Simulation summary

Within r2SCAN+D4, chalcopyrite AgGaS2 (I-42d) (remark: without LO-TO splitting) is found to have a highest-frequency Γ mode without LO–TO splitting of 367 1/cm. In the lab, it shows a highest zone-centre phonon of 368 cm⁻¹ (a transverse E mode).